DFT results

1. FeCu (Cmme): r²SCAN net magnetic moment μ 0.00 μB per atom [experiment: FeCu (alloy, Fm-3m): saturation moment per atom 1.162 μB (0 K, saturation magnetization)]